At the r²SCAN level, BaTaSbO6 (space group P312) shows a computed min. direct gap of 3.370 eV.
According to DFT-LDA, C6H8N2 (space group P21/c) has a computed min. direct gap of 2.564 eV.
According to GGA-PBEsol, HfTi2Pd4Sb4 (space group Ama2) has a computed min. direct gap of 0.630 eV.
According to BLYP, CsRbV2N4 (space group F-43m) (-3.6% biaxial strain in the (001) plane) has a computed min. direct gap of 0.453 eV.
At the PBEsol0 level, In2AlGaSe6 (space group P1) (+1.5% uniaxial strain along [001]) shows a computed min. direct gap of 2.537 eV.
According to DD-r2SCANH, GeF4 (space group I-43m) (at 3 GPa) has a computed min. direct gap of 12.17 eV and a median ħω of optical transitions of 21.11 eV.
According to DD-r2SCANH, Mg3Be2Se2Te3 (space group Imm2) has a computed min. direct gap of 3.427 eV.
According to HSE, ordered Al0.25Ga0.75N (space group Amm2) (on the lattice of AlIn3N4) has a computed min. direct gap of 1.898 eV and a directional harmonic mean hole mass ⟨1/mh*⟩⁻¹ of 0.622 m₀. In the lab, Al0.25Ga0.75N (alloy, P63mc) shows a band gap of 3.95 eV (film, 106 nm, 300 K, spectroscopic ellipsometry).
At the r²SCAN level, Ba2MgSeO6 (space group Fm-3m) (-2.4% biaxial strain in the (001) plane) shows a computed min. direct gap of 1.494 eV.
According to revM11, Rb2In2As2O (space group C2/m) has a computed min. direct gap of 5.569 eV and a median ħω of optical transitions of 9.107 eV.
According to sX-LDA, MgAl2Te4 (space group Ama2) has a computed min. direct gap of 1.279 eV.
At the SCAN0 level, RaSb2O6 (space group P-31m) shows a computed min. direct gap of 5.735 eV.
At the CAM-B3LYP level, AgI3 (space group R-3m) shows a computed min. direct gap of 3.471 eV.
At the optB88-vdW level, Ti3Ni3PtSb4 (space group Cm) shows a computed min. direct gap of 0.919 eV.
At the GGA-PBEsol level, ordered In0.5Ga0.5P (space group P3m1) (+1.5% biaxial strain in the (0001) plane, other dimensions held) shows a computed min. direct gap of 0.462 eV. When unstrained In0.5Ga0.5P (alloy, F-43m) is measured, the band gap is 1.9 eV (295 K).
According to mBJ, HfSiO4 (space group Cmmm) (+2.4% biaxial strain in the (010) plane, other dimensions held) has a computed min. direct gap of 3.453 eV.
According to r²SCAN, Hg2Zn5S5Se2 (space group R3m) (+1.6% biaxial strain in the (0001) plane) has a computed min. direct gap of 1.086 eV.
At the PBEsol+U level, delafossite ScCuO2 (space group R-3m) (+4.5% biaxial strain in the (0001) plane) shows a computed min. direct gap of 2.731 eV. When unstrained ScCuO2 (3-layer polytype, R-3m) is measured, the optical gap is 3.88 eV (powder, UV-vis absorption spectra).
According to HSE, K4NiPdS4 (space group C2/m) (-1.2% biaxial strain in the (001) plane) has a computed min. direct gap of 2.840 eV, an elastic strain energy of 1.473 meV/atom and an average in-plane stress (tensile positive) of -0.756 GPa.
At the HSE06+D3(BJ) level, C7H4NiO2S7 (space group C2/c) (at 2 GPa) shows a computed min. direct gap of 0.822 eV and a directional harmonic mean hole mass ⟨1/mh*⟩⁻¹ of 4.470 m₀.
According to rev-vdW-DF2, Pb2As2S3Po2 (space group P-3m1) (remark: doubtful: the gap is so narrow that the bands may be crossed or inverted) has a computed min. direct gap of 0.069 eV.
At the HSE level, SrAsH (space group R3m) (+0.75% biaxial strain in the (0001) plane) shows a computed min. direct gap of 2.430 eV, a directional harmonic mean hole mass ⟨1/mh*⟩⁻¹ of 0.273 m₀, a median ħω of optical transitions of 5.300 eV, an elastic strain energy of 0.517 meV/atom and an average in-plane stress (tensile positive) of 0.545 GPa.
At the GGA-PBEsol level, ordered SrSe0.25Te0.75 (space group Cmmm) (+2.4% uniaxial strain along [100], other dimensions held) shows a computed min. direct gap of 1.552 eV.
According to vdW-DF3-opt2, PbSi5Ge6 (space group C222) has a computed min. direct gap of 0.277 eV.
At the r2SCAN+D3(BJ) level, FeNb2S6 (space group Cm) (+1.6% uniaxial strain along [010], other dimensions held) shows a computed min. direct gap of 1.282 eV.
At the rVV10 level, Ne (space group Im-3m) (+3% biaxial strain in the (001) plane, other dimensions held) shows a computed min. direct gap of 11.65 eV. As measured, unstrained Ne (Fm-3m) has a band gap of 21.69 eV (experimental value quoted from Haensel et al.).
According to GW (G₀W₀@r2SCAN), C6H4N2Se (space group P21/c) (at 1.5 GPa) has a computed min. direct gap of 5.360 eV.
At the PBEsol+D3 level, N (space group P63/mmc) (+2% biaxial strain in the (0001) plane) shows a computed min. direct gap of 7.128 eV. In experiments on N2 (Pa-3), the optical gap is 8.5 eV (film, 6 K, VUV absorption).
At the vdW-DF-cx level, Ba2La2O5 (space group P21/c) (+1.5% biaxial strain in the (001) plane) shows a computed min. direct gap of 3.783 eV.
At the HSE06@PBE level, YAuO2 (space group P63/mmc) (-1.5% uniaxial strain along [11-20]) shows a computed min. direct gap of 3.386 eV.
According to HSE06+D3, C24H20Si (space group P-421c) (+1% biaxial strain in the (110) plane) has a computed min. direct gap of 5.193 eV, an elastic strain energy of 0.027 meV/atom and an average in-plane stress (tensile positive) of 0.163 GPa.
According to HSE06+D3(BJ), Mo2SSeTe2 (space group P3m1) has a computed min. direct gap of 1.383 eV.